PBEsol run on Rh2O3(II)-type In₂O₃, +3% (001) biaxial strain finished: atomic volume = 12.8 Å^3/atom [lab value: unstrained In2O3 (R-3c): volume 12.61 Å³/atom (diffraction)]
r2SCAN run on cubic WHfK₂O₆ (Fm3̄m, cubic) finished: atomic volume = 12.9 Å^3/atom
PBEsol run on tetragonal Al₅Pt₄Rh (P4/mmm, tetragonal) finished: atomic volume = 14.1 Å^3/atom
PBEsol run on orthorhombic Mo₂C (Pnnm, orthorhombic) finished: atomic volume = 12.2 Å^3/atom
PET-OMAD-S (machine-learned potential) run on T-NbYO₄, +2.4% (001) biaxial strain finished: atomic volume = 12.5 Å^3/atom [lab value: unstrained NbYO4 (C2/c): volume 12.36 Å³/atom (diffraction)]
PET-OMat-S (machine-learned potential) run on rhombohedral NiHfSi₄ (R3̄m, rhombohedral) finished: atomic volume = 15.7 Å^3/atom
LAK run on orthorhombic HgMg₃SSe₃ (Amm2, orthorhombic) finished: atomic volume = 26.7 Å^3/atom
PBEsol run on orthorhombic Ag₂CsI₃ (Immm, orthorhombic) finished: atomic volume = 36.5 Å^3/atom [lab value: Ag2CsI3 (Pnma): volume 39.52 Å³/atom (diffraction)]
PBEsol run on rhombohedral Al₄C₃, -1% strain applied along the [11̄00] axis finished: atomic volume = 11.4 Å^3/atom [lab value: unstrained Al4C3 (R-3m): volume 11.42 Å³/atom (diffraction)]
SCAN+rVV10 run on trigonal Be₅HgS₃Se₃ (P3m1, trigonal) finished: atomic volume = 17.3 Å^3/atom
PET-MAD-S 1.6 (machine-learned potential) run on Pb3SnSSe3 (Cm) finished: atomic volume = 28.4 Å^3/atom
PET-OMat-S (machine-learned potential) run on Cu3SbSe4 (P-43m) finished: atomic volume = 23.3 Å^3/atom [lab value: Cu3SbSe4 (I-42m): volume 22.59 Å³/atom (diffraction)]
SevenNet-l3i5 (machine-learned potential) run on orthorhombic CdPb₂S₃ (Immm, orthorhombic) finished: atomic volume = 24.9 Å^3/atom
r2SCAN run on KAuI2 (P63/mmc) finished: atomic volume = 54.8 Å^3/atom
PET-OMAD-S+D3(BJ) (machine-learned potential) run on tetragonal Ga₂SbP (P4̄m2, tetragonal) finished: atomic volume = 23.2 Å^3/atom
r2SCAN run on Mn2AlSi2 (P-3m1) (remark: not the ground state) finished: atomic volume = 13.8 Å^3/atom
PET-MAD-S 1.6 (machine-learned potential) run on Al₂ZnO₄ spinel, -1% (110) biaxial strain finished: atomic volume = 9.3 Å^3/atom [lab value: unstrained Al2ZnO4 (Fd-3m): volume 9.44 Å³/atom (diffraction)]
MACE-MPA-0 (machine-learned potential) run on MgCN2 (R-3m) finished: atomic volume = 11.5 Å^3/atom
WC run on hexagonal NiRu₂Mo (P6̄m2, hexagonal) finished: atomic volume = 13.3 Å^3/atom
Stillinger-Weber (force field) run on monoclinic Zn₄SSe₂Te (Cm, monoclinic) finished: atomic volume = 23.5 Å^3/atom
PBEsol run on HfGaGe (Imma) finished: atomic volume = 17.2 Å^3/atom
r2SCAN run on Cd4SnSe5 (I4/mmm), -1% uniaxial strain along [110] finished: atomic volume = 23.7 Å^3/atom
TM run on tetragonal Mo₂ZrB₂ (I4/mmm, tetragonal) finished: atomic volume = 12.8 Å^3/atom
r2SCAN run on orthorhombic GaIn₄Sb₅ (Imm2, orthorhombic) finished: atomic volume = 33.9 Å^3/atom